First-principles data

At the HSE06 hybrid DFT level, Ru2NbZr [Fm-3m] shows an atomic volume of 16.3 Å3/atom. As measured, unstrained AlAs (F-43m) has a volume of 22.67 Å³/atom (diffraction). According to PBEsol+D4, AlAs (under biaxial strain of +1% in the (111) plane) has an atomic volume of 22.8 Å3/atom. When unstrained VB (Cmcm) is measured, the volume is 9.43 Å³/atom (diffraction). At the LAK level, CrB-type VB [Cmcm] (-0.8% uniaxial strain along [010]) shows an atomic volume of 9.1 Å3/atom. In the lab, PdTi2 (I4/mmm) shows a volume of 16.00 Å³/atom (diffraction). According to PET-MAD-S 1.6 (machine-learned potential), MoSi2-type PdTi2 [I4/mmm] has an atomic volume of 16.0 Å3/atom. At the HSE06 hybrid DFT level, MoSc3 [Immm] shows an atomic volume of 21.0 Å3/atom. According to r2SCAN meta-GGA, Lu2Mn3NiGe4 [C222] (remark: doubtful) has an atomic volume of 16.9 Å3/atom. At the r²SCAN+D3(BJ) level, Zn3Ti2Hf [P-3m1] shows an atomic volume of 15.8 Å3/atom. At the r2SCAN meta-GGA level, ZnAg2Cl4 [I-42m] shows an atomic volume of 27.6 Å3/atom.